Computed values

According to r2SCAN+rVV10, monoclinic Cu$_2$CdGeTeSe$_3$ (Cm) has a lattice thermal conductivity κ$_a$ at 300 K from r2SCAN BTE calculations of 3.87 W/(m K), a phonon thermal conductivity along b at 300 K from r²SCAN Boltzmann transport calculations of 4.03 W/(m K), a c-axis lattice thermal conductivity at 300 K from the Boltzmann transport equation with r2SCAN of 3.55 W/(m K), a Λ at κ$_{cum}$/κ$_L$ = 0.5 (r2SCAN phonon BTE, 300 K) of 122.3 nm, a directionally averaged lattice thermal conductivity κ$_l$ at 300 K for a monoisotopic composition (Peierls–Boltzmann equation, r2SCAN) of 3.77 W/(m K) and a four-phonon contribution to the total scattering rate of heat-carrying phonons at 300 K (dispersion-corrected r2SCAN) of 15.2 %.
As measured, Al0.5Ga0.5As (alloy, F-43m) has a thermal conductivity of 11 W/(m K) (alloy). According to r2SCAN meta-GGA, CuPt-ordered GaAlAs$_2$ (R3m) has a lattice thermal conductivity κ$_a$ at 300 K from r2SCAN BTE calculations of 46.33 W/(m K), a phonon thermal conductivity along b at 300 K from r²SCAN Boltzmann transport calculations of 46.33 W/(m K), a c-axis lattice thermal conductivity at 300 K from the Boltzmann transport equation with r2SCAN of 39.27 W/(m K), a Λ at κ$_{cum}$/κ$_L$ = 0.5 (r2SCAN phonon BTE, 300 K) of 188.1 nm, a directionally averaged lattice thermal conductivity κ$_l$ at 300 K for a monoisotopic composition (Peierls–Boltzmann equation, r2SCAN) of 44.87 W/(m K) and a relative weight of four-phonon processes in the scattering of heat-conducting phonons at 300 K (r2SCAN Boltzmann transport) of 10.0 %.
At the r2SCAN+rVV10 level, rhombohedral Sr$_2$AsCl (R$\bar{3}$m) shows a lattice thermal conductivity κ$_a$ at 300 K from r2SCAN BTE calculations of 2.08 W/(m K), a phonon thermal conductivity along b at 300 K from r²SCAN Boltzmann transport calculations of 2.08 W/(m K), a c-axis lattice thermal conductivity at 300 K from the Boltzmann transport equation with r2SCAN of 1.21 W/(m K), a Λ at κ$_{cum}$/κ$_L$ = 0.5 (r2SCAN phonon BTE, 300 K) of 8.0 nm, a directionally averaged lattice thermal conductivity κ$_l$ at 300 K for a monoisotopic composition (Peierls–Boltzmann equation, r2SCAN) of 1.80 W/(m K) and a relative weight of four-phonon processes in the scattering of heat-conducting phonons at 300 K (r2SCAN Boltzmann transport) of 20.7 %.
At the r2SCAN meta-GGA level, tetragonal AgGa$_2$AsSe$_2$ (I$\bar{4}$m2) shows a lattice thermal conductivity κ$_a$ at 300 K from r2SCAN BTE calculations of 2.44 W/(m K), a phonon thermal conductivity along b at 300 K from r²SCAN Boltzmann transport calculations of 2.44 W/(m K), a c-axis lattice thermal conductivity at 300 K from the Boltzmann transport equation with r2SCAN of 0.81 W/(m K), a Λ at κ$_{cum}$/κ$_L$ = 0.5 (r2SCAN phonon BTE, 300 K) of 12.6 nm, a directionally averaged lattice thermal conductivity κ$_l$ at 300 K for a monoisotopic composition (Peierls–Boltzmann equation, r2SCAN) of 1.91 W/(m K) and a relative weight of four-phonon processes in the scattering of heat-conducting phonons at 300 K (r2SCAN Boltzmann transport) of 26.1 %.
At the r2SCAN meta-GGA level, orthorhombic Zn$_3$WN$_4$ (Pmn2$_1$) shows a lattice thermal conductivity κ$_a$ at 300 K from r2SCAN BTE calculations of 36.85 W/(m K), a phonon thermal conductivity along b at 300 K from r²SCAN Boltzmann transport calculations of 33.03 W/(m K), a c-axis lattice thermal conductivity at 300 K from the Boltzmann transport equation with r2SCAN of 41.21 W/(m K), a Λ at κ$_{cum}$/κ$_L$ = 0.5 (r2SCAN phonon BTE, 300 K) of 210.0 nm, a directionally averaged lattice thermal conductivity κ$_l$ at 300 K for a monoisotopic composition (Peierls–Boltzmann equation, r2SCAN) of 42.03 W/(m K) and a relative weight of four-phonon processes in the scattering of heat-conducting phonons at 300 K (r2SCAN Boltzmann transport) of 8.0 %.
Measurements on Bi2SeS2 (Pnma) find a thermal conductivity of 0.87 W/(m K) (polycrystal, 99% dense, 295 K, less the electrons' part, laser flash) and a thermal conductivity of 0.72 W/(m K) (polycrystal, 98% dense, 295 K, less the electrons' part, laser flash). According to r2SCAN+rVV10, rhombohedral Bi$_2$SeS$_2$ (R$\bar{3}$m) has a lattice thermal conductivity κ$_a$ at 300 K from r2SCAN BTE calculations of 3.11 W/(m K), a phonon thermal conductivity along b at 300 K from r²SCAN Boltzmann transport calculations of 3.11 W/(m K), a c-axis lattice thermal conductivity at 300 K from the Boltzmann transport equation with r2SCAN of 0.92 W/(m K), a Λ at κ$_{cum}$/κ$_L$ = 0.5 (r2SCAN phonon BTE, 300 K) of 31.1 nm, a directionally averaged lattice thermal conductivity κ$_l$ at 300 K for a monoisotopic composition (Peierls–Boltzmann equation, r2SCAN) of 2.39 W/(m K) and a relative weight of four-phonon processes in the scattering of heat-conducting phonons at 300 K (r2SCAN Boltzmann transport) of 9.0 %.
At the r2SCAN+rVV10 level, chalcopyrite BeSiAs$_2$ (I$\bar{4}$2d) shows a lattice thermal conductivity κ$_a$ at 300 K from r2SCAN BTE calculations of 126.68 W/(m K), a phonon thermal conductivity along b at 300 K from r²SCAN Boltzmann transport calculations of 126.68 W/(m K), a c-axis lattice thermal conductivity at 300 K from the Boltzmann transport equation with r2SCAN of 129.45 W/(m K), a Λ at κ$_{cum}$/κ$_L$ = 0.5 (r2SCAN phonon BTE, 300 K) of 392.7 nm, a directionally averaged lattice thermal conductivity κ$_l$ at 300 K for a monoisotopic composition (Peierls–Boltzmann equation, r2SCAN) of 128.80 W/(m K) and a relative weight of four-phonon processes in the scattering of heat-conducting phonons at 300 K (r2SCAN Boltzmann transport) of 14.0 %.
Measurements on ScNiSb (F-43m) find a thermal conductivity of 8.1 W/(m K) (295 K, measured total). According to r2SCAN meta-GGA, half-Heusler ScNiSb (F-43m) has a lattice thermal conductivity κ$_a$ at 300 K from r2SCAN BTE calculations of 14.39 W/(m K), a phonon thermal conductivity along b at 300 K from r²SCAN Boltzmann transport calculations of 14.39 W/(m K), a c-axis lattice thermal conductivity at 300 K from the Boltzmann transport equation with r2SCAN of 14.39 W/(m K), a Λ at κ$_{cum}$/κ$_L$ = 0.5 (r2SCAN phonon BTE, 300 K) of 45.0 nm, a directionally averaged lattice thermal conductivity κ$_l$ at 300 K for a monoisotopic composition (Peierls–Boltzmann equation, r2SCAN) of 14.86 W/(m K) and a relative weight of four-phonon processes in the scattering of heat-conducting phonons at 300 K (r2SCAN Boltzmann transport) of 4.3 %.
According to r2SCAN+rVV10, Sc2GeTe4 (C2/m) has a lattice thermal conductivity κ$_a$ at 300 K from r2SCAN BTE calculations of 1.05 W/(m K), a phonon thermal conductivity along b at 300 K from r²SCAN Boltzmann transport calculations of 1.36 W/(m K), a c-axis lattice thermal conductivity at 300 K from the Boltzmann transport equation with r2SCAN of 1.10 W/(m K), a Λ at κ$_{cum}$/κ$_L$ = 0.5 (r2SCAN phonon BTE, 300 K) of 11.6 nm, a directionally averaged lattice thermal conductivity κ$_l$ at 300 K for a monoisotopic composition (Peierls–Boltzmann equation, r2SCAN) of 1.17 W/(m K) and a relative weight of four-phonon processes in the scattering of heat-conducting phonons at 300 K (r2SCAN Boltzmann transport) of 12.9 %.
According to r2SCAN meta-GGA, monoclinic SrP$_3$ (C2/m) has a lattice thermal conductivity κ$_a$ at 300 K from r2SCAN BTE calculations of 2.43 W/(m K), a phonon thermal conductivity along b at 300 K from r²SCAN Boltzmann transport calculations of 2.78 W/(m K), a c-axis lattice thermal conductivity at 300 K from the Boltzmann transport equation with r2SCAN of 2.90 W/(m K), a Λ at κ$_{cum}$/κ$_L$ = 0.5 (r2SCAN phonon BTE, 300 K) of 35.8 nm, a directionally averaged lattice thermal conductivity κ$_l$ at 300 K for a monoisotopic composition (Peierls–Boltzmann equation, r2SCAN) of 2.77 W/(m K) and a relative weight of four-phonon processes in the scattering of heat-conducting phonons at 300 K (r2SCAN Boltzmann transport) of 9.4 %.
According to r2SCAN+D4, monoclinic GeSeS (P2$_1$/c) has a lattice thermal conductivity κ$_a$ at 300 K from r2SCAN BTE calculations of 0.76 W/(m K), a phonon thermal conductivity along b at 300 K from r²SCAN Boltzmann transport calculations of 1.50 W/(m K), a c-axis lattice thermal conductivity at 300 K from the Boltzmann transport equation with r2SCAN of 3.17 W/(m K), a relative weight of four-phonon processes in the scattering of heat-conducting phonons at 300 K (r2SCAN Boltzmann transport) of 16.6 %, a Λ at κ$_{cum}$/κ$_L$ = 0.5 (r2SCAN phonon BTE, 300 K) of 16.1 nm and a directionally averaged lattice thermal conductivity κ$_l$ at 300 K for a monoisotopic composition (Peierls–Boltzmann equation, r2SCAN) of 1.79 W/(m K).
At the r2SCAN meta-GGA level, tetragonal CuMg$_2$GaSe$_4$ (I$\bar{4}$2m) shows a lattice thermal conductivity κ$_a$ at 300 K from r2SCAN BTE calculations of 5.91 W/(m K), a phonon thermal conductivity along b at 300 K from r²SCAN Boltzmann transport calculations of 5.91 W/(m K), a c-axis lattice thermal conductivity at 300 K from the Boltzmann transport equation with r2SCAN of 5.49 W/(m K), a Λ at κ$_{cum}$/κ$_L$ = 0.5 (r2SCAN phonon BTE, 300 K) of 95.0 nm, a directionally averaged lattice thermal conductivity κ$_l$ at 300 K for a monoisotopic composition (Peierls–Boltzmann equation, r2SCAN) of 5.88 W/(m K) and a four-phonon contribution to the total scattering rate of heat-carrying phonons at 300 K (r2SCAN) of 16.7 %.
At the r2SCAN+rVV10 level, rhombohedral Cd$_4$ZnTe$_5$ (R3m) shows a lattice thermal conductivity κ$_a$ at 300 K from r2SCAN BTE calculations of 3.79 W/(m K), a phonon thermal conductivity along b at 300 K from r²SCAN Boltzmann transport calculations of 3.79 W/(m K), a c-axis lattice thermal conductivity at 300 K from the Boltzmann transport equation with r2SCAN of 3.57 W/(m K), a Λ at κ$_{cum}$/κ$_L$ = 0.5 (r2SCAN phonon BTE, 300 K) of 95.8 nm, a directionally averaged lattice thermal conductivity κ$_l$ at 300 K for a monoisotopic composition (Peierls–Boltzmann equation, r2SCAN) of 3.76 W/(m K) and a relative weight of four-phonon processes in the scattering of heat-conducting phonons at 300 K (r2SCAN Boltzmann transport) of 28.8 %.
According to r2SCAN+rVV10, monoclinic Cu$_2$Al$_2$Te$_3$Se (C2) has a lattice thermal conductivity κ$_a$ at 300 K from r2SCAN BTE calculations of 8.66 W/(m K), a phonon thermal conductivity along b at 300 K from r²SCAN Boltzmann transport calculations of 8.02 W/(m K), a c-axis lattice thermal conductivity at 300 K from the Boltzmann transport equation with r2SCAN of 8.49 W/(m K), a Λ at κ$_{cum}$/κ$_L$ = 0.5 (r2SCAN phonon BTE, 300 K) of 152.8 nm, a directionally averaged lattice thermal conductivity κ$_l$ at 300 K for a monoisotopic composition (Peierls–Boltzmann equation, r2SCAN) of 8.57 W/(m K) and a relative weight of four-phonon processes in the scattering of heat-conducting phonons at 300 K (r2SCAN Boltzmann transport) of 14.8 %.
According to r2SCAN meta-GGA, rhombohedral La$_2$MgGeO$_6$ (R$\bar{3}$) has a lattice thermal conductivity κ$_a$ at 300 K from r2SCAN BTE calculations of 2.63 W/(m K), a phonon thermal conductivity along b at 300 K from r²SCAN Boltzmann transport calculations of 2.63 W/(m K), a c-axis lattice thermal conductivity at 300 K from the Boltzmann transport equation with r2SCAN of 3.69 W/(m K), a Λ at κ$_{cum}$/κ$_L$ = 0.5 (r2SCAN phonon BTE, 300 K) of 5.7 nm, a directionally averaged lattice thermal conductivity κ$_l$ at 300 K for a monoisotopic composition (Peierls–Boltzmann equation, r2SCAN) of 3.01 W/(m K) and a relative weight of four-phonon processes in the scattering of heat-conducting phonons at 300 K (r2SCAN Boltzmann transport) of 15.5 %.
According to r2SCAN+rVV10, Ge2Te3 (P-31m) (remark: without scattering by electrons) has a lattice thermal conductivity κ$_a$ at 300 K from r2SCAN BTE calculations of 2.40 W/(m K), a phonon thermal conductivity along b at 300 K from r²SCAN Boltzmann transport calculations of 2.40 W/(m K), a c-axis lattice thermal conductivity at 300 K from the Boltzmann transport equation with r2SCAN of 0.95 W/(m K) and a LTC in the direction of easiest heat flow at 300 K from the phonon Boltzmann equation at the r2SCAN level of 2.40 W/(m K).
At the r2SCAN meta-GGA level, tetragonal In$_2$BiP (I$\bar{4}$2d) (remark: without scattering by electrons) shows a lattice thermal conductivity κ$_a$ at 300 K from r2SCAN BTE calculations of 6.33 W/(m K), a phonon thermal conductivity along b at 300 K from r²SCAN Boltzmann transport calculations of 6.33 W/(m K), a c-axis lattice thermal conductivity at 300 K from the Boltzmann transport equation with r2SCAN of 5.22 W/(m K), a directionally averaged lattice thermal conductivity κ$_l$ at 300 K for a monoisotopic composition (Peierls–Boltzmann equation, r2SCAN) of 5.97 W/(m K) and a LTC in the direction of easiest heat flow at 300 K from the phonon Boltzmann equation at the r2SCAN level of 6.33 W/(m K).
According to r2SCAN meta-GGA, CaGaP (Pnma) (remark: without scattering by electrons; metallic, and in good metals electrons carry most of the heat; the lattice part leaves out scattering by electrons, so may be too high) has a lattice thermal conductivity κ$_a$ at 300 K from r2SCAN BTE calculations of 3.15 W/(m K), a phonon thermal conductivity along b at 300 K from r²SCAN Boltzmann transport calculations of 5.68 W/(m K), a c-axis lattice thermal conductivity at 300 K from the Boltzmann transport equation with r2SCAN of 3.00 W/(m K), a directionally averaged lattice thermal conductivity κ$_l$ at 300 K for a monoisotopic composition (Peierls–Boltzmann equation, r2SCAN) of 3.97 W/(m K) and a LTC in the direction of easiest heat flow at 300 K from the phonon Boltzmann equation at the r2SCAN level of 5.68 W/(m K).
At the r2SCAN meta-GGA level, ZnGeAsP (I212121) shows a lattice thermal conductivity κ$_a$ at 300 K from r2SCAN BTE calculations of 22.05 W/(m K), a phonon thermal conductivity along b at 300 K from r²SCAN Boltzmann transport calculations of 23.13 W/(m K), a c-axis lattice thermal conductivity at 300 K from the Boltzmann transport equation with r2SCAN of 22.08 W/(m K), a Λ at κ$_{cum}$/κ$_L$ = 0.5 (r2SCAN phonon BTE, 300 K) of 289.9 nm, a directionally averaged lattice thermal conductivity κ$_l$ at 300 K for a monoisotopic composition (Peierls–Boltzmann equation, r2SCAN) of 23.34 W/(m K) and a relative weight of four-phonon processes in the scattering of heat-conducting phonons at 300 K (r2SCAN Boltzmann transport) of 7.8 %.
According to r2SCAN meta-GGA, rhombohedral Cd$_5$Te$_4$S (R3m) has a lattice thermal conductivity κ$_a$ at 300 K from r2SCAN BTE calculations of 3.66 W/(m K), a phonon thermal conductivity along b at 300 K from r²SCAN Boltzmann transport calculations of 3.66 W/(m K), a c-axis lattice thermal conductivity at 300 K from the Boltzmann transport equation with r2SCAN of 3.51 W/(m K), a Λ at κ$_{cum}$/κ$_L$ = 0.5 (r2SCAN phonon BTE, 300 K) of 138.6 nm, a directionally averaged lattice thermal conductivity κ$_l$ at 300 K for a monoisotopic composition (Peierls–Boltzmann equation, r2SCAN) of 3.65 W/(m K) and a relative weight of four-phonon processes in the scattering of heat-conducting phonons at 300 K (r2SCAN Boltzmann transport) of 29.0 %.
According to r2SCAN+rVV10, MgZn4S5 (P3m1) has a lattice thermal conductivity κ$_a$ at 300 K from r2SCAN BTE calculations of 23.91 W/(m K), a phonon thermal conductivity along b at 300 K from r²SCAN Boltzmann transport calculations of 23.91 W/(m K), a c-axis lattice thermal conductivity at 300 K from the Boltzmann transport equation with r2SCAN of 12.68 W/(m K), a Λ at κ$_{cum}$/κ$_L$ = 0.5 (r2SCAN phonon BTE, 300 K) of 230.9 nm, a directionally averaged lattice thermal conductivity κ$_l$ at 300 K for a monoisotopic composition (Peierls–Boltzmann equation, r2SCAN) of 21.34 W/(m K) and a relative weight of four-phonon processes in the scattering of heat-conducting phonons at 300 K (r2SCAN Boltzmann transport) of 13.7 %.
According to r2SCAN meta-GGA, spinel CdSc$_2$S$_4$ has a lattice thermal conductivity κ$_a$ at 300 K from r2SCAN BTE calculations of 6.78 W/(m K), a phonon thermal conductivity along b at 300 K from r²SCAN Boltzmann transport calculations of 6.78 W/(m K), a c-axis lattice thermal conductivity at 300 K from the Boltzmann transport equation with r2SCAN of 6.78 W/(m K), a Λ at κ$_{cum}$/κ$_L$ = 0.5 (r2SCAN phonon BTE, 300 K) of 112.6 nm, a directionally averaged lattice thermal conductivity κ$_l$ at 300 K for a monoisotopic composition (Peierls–Boltzmann equation, r2SCAN) of 6.84 W/(m K) and a relative weight of four-phonon processes in the scattering of heat-conducting phonons at 300 K (r2SCAN Boltzmann transport) of 6.7 %.
When GeO2 (P42/mnm) is measured, the thermal conductivity is 52.9 W/(m K) (film, 1100 nm, along c, 300 K, time-domain thermoreflectance). At the r2SCAN+rVV10 level, rutile GeO$_2$ (P4$_2$/mnm) shows a lattice thermal conductivity κ$_a$ at 300 K from r2SCAN BTE calculations of 41.86 W/(m K), a phonon thermal conductivity along b at 300 K from r²SCAN Boltzmann transport calculations of 41.86 W/(m K), a c-axis lattice thermal conductivity at 300 K from the Boltzmann transport equation with r2SCAN of 65.06 W/(m K), a Λ at κ$_{cum}$/κ$_L$ = 0.5 (r2SCAN phonon BTE, 300 K) of 64.6 nm, a directionally averaged lattice thermal conductivity κ$_l$ at 300 K for a monoisotopic composition (Peierls–Boltzmann equation, r2SCAN) of 52.49 W/(m K) and a relative weight of four-phonon processes in the scattering of heat-conducting phonons at 300 K (r2SCAN Boltzmann transport) of 2.0 %.
According to r2SCAN meta-GGA, monoclinic Cu$_2$ZnSiTeSe$_3$ (Cm) has a lattice thermal conductivity κ$_a$ at 300 K from r2SCAN BTE calculations of 5.72 W/(m K), a phonon thermal conductivity along b at 300 K from r²SCAN Boltzmann transport calculations of 5.02 W/(m K), a c-axis lattice thermal conductivity at 300 K from the Boltzmann transport equation with r2SCAN of 5.41 W/(m K), a Λ at κ$_{cum}$/κ$_L$ = 0.5 (r2SCAN phonon BTE, 300 K) of 136.7 nm, a directionally averaged lattice thermal conductivity κ$_l$ at 300 K for a monoisotopic composition (Peierls–Boltzmann equation, r2SCAN) of 5.37 W/(m K) and a relative weight of four-phonon processes in the scattering of heat-conducting phonons at 300 K (r2SCAN Boltzmann transport) of 11.7 %.
According to r2SCAN meta-GGA, rhombohedral GaAl$_7$O$_{12}$ (R$\bar{3}$) has a lattice thermal conductivity κ$_a$ at 300 K from r2SCAN BTE calculations of 18.55 W/(m K), a phonon thermal conductivity along b at 300 K from r²SCAN Boltzmann transport calculations of 18.55 W/(m K), a c-axis lattice thermal conductivity at 300 K from the Boltzmann transport equation with r2SCAN of 20.52 W/(m K), a Λ at κ$_{cum}$/κ$_L$ = 0.5 (r2SCAN phonon BTE, 300 K) of 97.3 nm, a directionally averaged lattice thermal conductivity κ$_l$ at 300 K for a monoisotopic composition (Peierls–Boltzmann equation, r2SCAN) of 19.28 W/(m K) and a relative weight of four-phonon processes in the scattering of heat-conducting phonons at 300 K (r2SCAN Boltzmann transport) of 2.2 %.
At the r2SCAN meta-GGA level, orthorhombic Ca$_2$ZnSe$_2$S (Cmc2$_1$) shows a lattice thermal conductivity κ$_a$ at 300 K from r2SCAN BTE calculations of 1.56 W/(m K), a phonon thermal conductivity along b at 300 K from r²SCAN Boltzmann transport calculations of 2.05 W/(m K), a c-axis lattice thermal conductivity at 300 K from the Boltzmann transport equation with r2SCAN of 2.23 W/(m K), a Λ at κ$_{cum}$/κ$_L$ = 0.5 (r2SCAN phonon BTE, 300 K) of 28.1 nm, a directionally averaged lattice thermal conductivity κ$_l$ at 300 K for a monoisotopic composition (Peierls–Boltzmann equation, r2SCAN) of 1.96 W/(m K) and a relative weight of four-phonon processes in the scattering of heat-conducting phonons at 300 K (r2SCAN Boltzmann transport) of 14.3 %.
According to r2SCAN+rVV10, monoclinic SnSi$_2$Te$_6$ (C2/c) has a lattice thermal conductivity κ$_a$ at 300 K from r2SCAN BTE calculations of 0.85 W/(m K), a phonon thermal conductivity along b at 300 K from r²SCAN Boltzmann transport calculations of 0.65 W/(m K), a c-axis lattice thermal conductivity at 300 K from the Boltzmann transport equation with r2SCAN of 0.78 W/(m K), a Λ at κ$_{cum}$/κ$_L$ = 0.5 (r2SCAN phonon BTE, 300 K) of 22.5 nm, a directionally averaged lattice thermal conductivity κ$_l$ at 300 K for a monoisotopic composition (Peierls–Boltzmann equation, r2SCAN) of 0.78 W/(m K) and a relative weight of four-phonon processes in the scattering of heat-conducting phonons at 300 K (r2SCAN Boltzmann transport) of 13.9 %.
At the r2SCAN meta-GGA level, Sm6NpO12 (R-3) (remark: without scattering by spins) shows a lattice thermal conductivity κ$_a$ at 300 K from r2SCAN BTE calculations of 4.48 W/(m K), a phonon thermal conductivity along b at 300 K from r²SCAN Boltzmann transport calculations of 4.48 W/(m K), a c-axis lattice thermal conductivity at 300 K from the Boltzmann transport equation with r2SCAN of 5.56 W/(m K), a directionally averaged lattice thermal conductivity κ$_l$ at 300 K for a monoisotopic composition (Peierls–Boltzmann equation, r2SCAN) of 4.88 W/(m K) and a LTC in the direction of easiest heat flow at 300 K from the phonon Boltzmann equation at the r2SCAN level of 5.56 W/(m K).
At the r2SCAN meta-GGA level, orthorhombic TiGeO$_4$ (Cmmm) shows a lattice thermal conductivity κ$_a$ at 300 K from r2SCAN BTE calculations of 12.88 W/(m K), a phonon thermal conductivity along b at 300 K from r²SCAN Boltzmann transport calculations of 16.53 W/(m K), a c-axis lattice thermal conductivity at 300 K from the Boltzmann transport equation with r2SCAN of 27.61 W/(m K), a Λ at κ$_{cum}$/κ$_L$ = 0.5 (r2SCAN phonon BTE, 300 K) of 23.5 nm, a directionally averaged lattice thermal conductivity κ$_l$ at 300 K for a monoisotopic composition (Peierls–Boltzmann equation, r2SCAN) of 19.31 W/(m K) and a relative weight of four-phonon processes in the scattering of heat-conducting phonons at 300 K (r2SCAN Boltzmann transport) of 6.4 %.
According to r2SCAN+rVV10, chalcopyrite MgGeP$_2$ has a lattice thermal conductivity κ$_a$ at 300 K from r2SCAN BTE calculations of 21.72 W/(m K), a phonon thermal conductivity along b at 300 K from r²SCAN Boltzmann transport calculations of 21.72 W/(m K), a c-axis lattice thermal conductivity at 300 K from the Boltzmann transport equation with r2SCAN of 24.88 W/(m K), a Λ at κ$_{cum}$/κ$_L$ = 0.5 (r2SCAN phonon BTE, 300 K) of 186.5 nm, a directionally averaged lattice thermal conductivity κ$_l$ at 300 K for a monoisotopic composition (Peierls–Boltzmann equation, r2SCAN) of 23.98 W/(m K) and a relative weight of four-phonon processes in the scattering of heat-conducting phonons at 300 K (r2SCAN Boltzmann transport) of 6.7 %.
Experiment gives CdSnP2 (I-42d) a thermal conductivity of 14 W/(m K) (chalcopyrite, 300 K). According to r2SCAN meta-GGA, chalcopyrite CdSnP$_2$ has a lattice thermal conductivity κ$_a$ at 300 K from r2SCAN BTE calculations of 16.97 W/(m K), a phonon thermal conductivity along b at 300 K from r²SCAN Boltzmann transport calculations of 16.97 W/(m K), a c-axis lattice thermal conductivity at 300 K from the Boltzmann transport equation with r2SCAN of 17.60 W/(m K), a Λ at κ$_{cum}$/κ$_L$ = 0.5 (r2SCAN phonon BTE, 300 K) of 330.4 nm, a directionally averaged lattice thermal conductivity κ$_l$ at 300 K for a monoisotopic composition (Peierls–Boltzmann equation, r2SCAN) of 17.94 W/(m K) and a relative weight of four-phonon processes in the scattering of heat-conducting phonons at 300 K (r2SCAN Boltzmann transport) of 16.4 %.
Measurements on AlN (phase not stated) find a thermal conductivity of 185 W/(m K) (ceramic, sintered with 5% YF3, yttrium aluminate second phase) and a thermal conductivity of 180 W/(m K) (ceramic, sintered with 8% Y2O3, yttrium aluminate second phase). At the r2SCAN meta-GGA level, cubic AlN (Fm$\bar{3}$m) shows a lattice thermal conductivity κ$_a$ at 300 K from r2SCAN BTE calculations of 75.34 W/(m K), a phonon thermal conductivity along b at 300 K from r²SCAN Boltzmann transport calculations of 75.34 W/(m K), a c-axis lattice thermal conductivity at 300 K from the Boltzmann transport equation with r2SCAN of 75.34 W/(m K), a Λ at κ$_{cum}$/κ$_L$ = 0.5 (r2SCAN phonon BTE, 300 K) of 66.8 nm, a directionally averaged lattice thermal conductivity κ$_l$ at 300 K for a monoisotopic composition (Peierls–Boltzmann equation, r2SCAN) of 75.38 W/(m K) and a relative weight of four-phonon processes in the scattering of heat-conducting phonons at 300 K (r2SCAN Boltzmann transport) of 5.6 %.